When the (11-20) surface of Si2CGe (space group P63mc) (6.9 Å film) is calculated with PBEsol, the mean nearest-neighbour distance is 1.997 Å, the slab thickness d between the centres of the outermost atoms is 6.872 Å and the shortest interatomic distance is 1.823 Å.

We ran r2SCAN+D3(BJ) on a sheet of ScAlSe3 (space group P3m1) (1 layer) and found that its enthalpy of formation is -1.4 eV/atom.

When a neutral H_i center in monoclinic HCrO2 (space group Pm) (32-atom cell) is calculated with PBEsol, the net spin magnetic moment per cell is 1 μB and the maximum site-projected spin moment is 3.185 μB.

We ran PBE+U on a neutral Ti-on-Sr antisite in cubic SrTiO3 (space group Pm-3m) (40-atom cell) and found that its calculated maximum bandgap in the neighbourhood of the Fermi energy is 1.128 eV and its calculated gap between the highest occupied and lowest unoccupied levels is 0.795 eV. Experimentally, undoped SrTiO3 (Pm-3m) has a band gap of 3.2 eV (powder, photoelectrochemical photocurrent spectrum).

When the (1 0 0) tetragonal ordered ZnS0.8Te0.2 surface (space group I-4m2) (3.9 Å film) is calculated with LDA (remark: doubtful: the cells may differ in a second way, such as a distortion that only some of them made, so their differences needn't come from the stated change), the CBM depth below vacuum is 3.3 eV.

When monoclinic ordered BeBr0.5Cl1.5 (space group Cm) is calculated with LDA, the conduction-band effective mass is 0.34 m₀.

We ran PBEsol on a neutral Si vacancy in SiGe (space group P3m1) (36-atom cell) (remark: doubtful) and found that its net spin magnetic moment per cell is 0.250 μB and its maximum site-projected spin moment is 0.028 μB.

We ran PBEsol on the (1 1 0) surface of tetrataenite (NiFe) (5.2 Å film) (remark: doubtful) and found that its spin polarisation of the electronic states near the Fermi level is -59.57 %.

When monoclinic Ga2Al2SiO8 (space group C2/m) is calculated with PBEsol, the volume is 10 Å³/atom.

When a freestanding sheet of monoclinic ordered Sb2Se1.5Te1.5 (space group Pm) (2 layers) is calculated with PET-OMAD-S+D3(BJ) (machine-learned potential), the cleaving energy is 0.9 J m⁻².

When the (11-20) wurtzite CdO surface (space group P63mc) (7.3 Å film) is calculated with BLYP (remark: doubtful: it includes the strain energy of another functional's geometry), the surface energy is 0.7 J m⁻². In experiments on CdO (Fm-3m), the mean surface energy is 0.5 J/m² (rough surface enthalpy from heat of dissolution of powder, heat of solution calorimetry).

We ran PBE+D3(BJ) on a neutral Bi_Sb center (site 2 of 3) in monoclinic BiSb3Se2Te4 (space group Cm) (30-atom cell, from the pure elements) and found that its E_f is -0.3 eV.

When hexagonal ZrMoN2 (space group P-6m2) is calculated with PBE, the enthalpy of formation is -0.9 eV/atom.

When tetragonal BP (space group I-4m2) (under +1.6% of biaxial strain in the (001) plane) is calculated with GFN1-xTB (tight binding), the calculated maximum bandgap in the neighbourhood of the Fermi energy is 1.924 eV and the calculated gap between the highest occupied and lowest unoccupied levels is 1.924 eV. Measurements on unstrained BP (F-43m) find a band gap of 2.0 eV (298 K).

We ran PBE on monoclinic ordered Hf0.5Ti0.5Si4C5 (space group Cm) and found that its conduction-band effective mass is 0.39 m₀.

We ran PET-OMat-S (machine-learned potential) on Nb2AsP (space group Imm2) and found that its volume is 17 Å³/atom.

We ran PET-OMAD-S (machine-learned potential) on CuGaBr4 (space group C2/m) (remark: doubtful: it includes the strain energy of another functional's geometry) and found that its enthalpy of formation is -0.7 eV/atom.

When a neutral v_C center in monoclinic Ge7C (space group C2/m) (32-atom cell) is calculated with PBEsol, the mean radial shift ⟨Δr⟩ of the defect's first neighbours (negative if inward) is -0.240 Å and the maximum host-atom displacement Δr_max is 1.681 Å.

We ran PBE on Heusler VMn2Al (space group Fm-3m) (remark: doubtful) and found that its volume is 12 Å³/atom.

When a neutral Hf_Zr center in monoclinic Ba3HfZr2O9 (space group P2/m) (30-atom cell) is calculated with PBE0@PBE, the calculated maximum bandgap in the neighbourhood of the Fermi energy is 5.892 eV and the calculated gap between the highest occupied and lowest unoccupied levels is 5.892 eV.

When the (1 0 0) monoclinic ZrVNi4 surface (space group C2/m) (3.9 Å film) is calculated with PBEsol, the mean nearest-neighbour distance is 2.466 Å, the slab thickness d between the centres of the outermost atoms is 2.597 Å and the shortest interatomic distance is 2.415 Å.

We ran PET-OMat-S (machine-learned potential) on diamond-cubic Ge (space group Fd-3m) and found that its largest normal-mode wavenumber at the simulation cell's Brillouin-zone center is 277.2 cm⁻¹.

When CaSc2Te2Se2 (space group P2/m) is calculated with PBEsol, the largest normal-mode wavenumber at the simulation cell's Brillouin-zone center is 277.5 cm⁻¹ and the directional harmonic mean hole mass ⟨1/mh*⟩⁻¹ is 0.233 m₀.

We ran PBE on orthorhombic ordered TiTa0.5Nb0.5O4 (space group Immm) and found that its enthalpy of formation is -2.8 eV/atom.